{"formula": "rock-salt EuSe", "xc": "PBE+D3", "atomic volume [Å³/atom]": 27.1, "measured": "volume 29.66 Å³/atom (diffraction)"}
{"formula": "Li", "sg": "Im-3m", "xc": "r²SCAN", "lattice parameter a [Å]": 3.479, "measured": "a = 3.5 Å (bcc, 298 K)"}
{"formula": "sodium iodide NaI", "sg": "Fm-3m, no. 225", "xc": "PBE+D3", "effective isotropic shear modulus μ [GPa]": 10.6, "isotropic Young's modulus [GPa]": 26.7, "isotropic Poisson's ratio": 0.265, "elastic modulus C11 [GPa]": 42.0, "elastic modulus C12 [GPa]": 7.4, "elastic modulus C13 [GPa]": 7.4, "measured": "shear modulus 8.4 GPa, Young's modulus 22 GPa, Poisson's ratio 0.272 (isotropic average of measured elastic constants), C11 29.31 GPa (single crystal, 293 K, ultrasonic), C12 8.8 GPa (295 K)"}
{"formula": "La2Zr2O7", "sg": "Fd-3m", "xc": "RPBE", "lattice parameter a [Å]": 10.941, "measured": "a = 10.793 Å (298 K)"}
{"formula": "lanthanum rhodium oxide LaRhO₃", "sg": "Pnma, no. 62", "xc": "BLYP", "atomic volume [Å³/atom]": 13.3, "measured": "volume 12.43 Å³/atom (294 K, diffraction)"}
{"formula": "2H-WSe₂", "case": "geometry from r2SCAN plus rVV10 nonlocal correlation", "xc": "G₀W₀@r2SCAN", "computed minimum direct energy gap [eV]": 1.93, "measured": "smallest direct gap 1.71 eV (2H, 77 K, A exciton transition energy, exciton binding not added)"}
{"formula": "tetragonal zircon BiVO₄", "sg": "I4₁/amd, no. 141", "xc": "LAK", "computed band gap [eV]": 3.20}
{"formula": "orthorhombic SiS₂", "sg": "Ibam, no. 72", "xc": "PBE+D3", "atomic volume [Å³/atom]": 23.8, "measured": "volume 24.96 Å³/atom (diffraction)"}